DFT results

compound  symmetry  case  functional  electron affinity [eV]  measured
AlGaBa(100) surface  P4/nmm, #129  4.4 Å slab  DFT (PBEsol)  2.64  -
Li3NbO4  I4/mmm  (100) surface, 4.1 Å film  DFT (PBEsol)  2.49  -
α-PbCl$_{2}$(001) surface  -  10.0 Å slab  DFT-LDA  4.38  -
Rb2MnI6  Fm-3m  (111) surface, 6.4 Å film  r²SCAN+rVV10  5.56  -
CdPb$_{2}$S$_{3}$(100) surface  Immm, #71  8.0 Å slab  HSE06@PBE  3.07  -
La$_{2}$Se$_{3}$(100) surface  P2$_{1}$/m, #11  8.2 Å slab  HISS  3.57  -
C$_{3}$NH$_{5}$Br  P$\bar{1}$, #2  2D form, 1-layer  optPBE-vdW  3.26  -
Al$_{2}$In$_{3}$N$_{2}$P$_{3}$(100) surface  Imm2, #44  5.6 Å slab  DFT (r2SCAN)  4.47  -
SnPb$_{2}$S$_{3}$  -  film, in (100) orientation,, ~8 Å thick ({110} of the parent cubic lattice), outermost Pb replaced by Zn  vdW-DF3-opt1  4.51  -
SnKF$_{3}$(10$\bar{1}$1) surface  R$\bar{3}$, #148  10.7 Å slab  DFT-LDA  1.56  -
RbLaSe2  R-3m  (11-20) surface, 17.6 Å film  HSEsol  2.11  -
ZnAuLaAs$_{2}$(11$\bar{2}$0) surface  P3m1, #156  8.6 Å slab  rev-vdW-DF2  3.50  -
AuK$_{5}$P$_{2}$(11$\bar{2}$0) surface  R$\bar{3}$m, #166  13.9 Å slab  HISS+SOC  1.87  -
Al$_{2}$In$_{3}$PAs$_{4}$(100) surface  Imm2, #44  6.2 Å slab  r²SCAN+D3(BJ)  4.69  -
2H-CdI2  P-3m1  sheet, 3 layers  LDA+SOC  4.24  -
BiSeI(010) surface  Pnma, #62  8.5 Å slab  HSE06@PBE  3.74  BiSeI (Pnma): electron affinity = 4.1 eV (film, UPS ionisation energy minus the measured optical gap)
MgCsI$_{3}$(10$\bar{1}$0) surface  P6$_{3}$/mmc, #194  7.0 Å slab  DFT-LDA  2.07  -
ordered MgS$_{0.2}$Se$_{0.8}$(010) surface  Immm, #71  5.4 Å slab  sX-LDA  3.27  -
ReSeTe  -  2D form  DFT (r2SCAN)  3.84  -
ZnMgSSe(10$\bar{1}$0) surface  P6$_{3}$mc, #186  10.4 Å slab  hybrid DFT (HSE06)  3.40  -
NaAuSe2  P21/c  (010) surface, 8.4 Å film  DFT (r2SCAN)  4.54  -
Li2PbF6  P-31m  (11-20) surface, 7.6 Å film  DFT-LDA  7.54  -
CaAlSiH  P3m1  (11-20) surface, 4.1 Å film  hybrid DFT (HSE06)  3.31  -
MgHg3ZnTe5  R3m  (11-20) surface, 6.8 Å film  hybrid DFT (HSE06)  3.71  -